Calculated properties

rhombohedral Br6Cs4Pb, on the r2SCAN+rVV10 structure by HLE17 → theoretical smallest valence-to-conduction band separation at the same k-point 4.64 eV; vs measured: optical gap 3.6 eV (powder, 295 K, diffuse reflectance)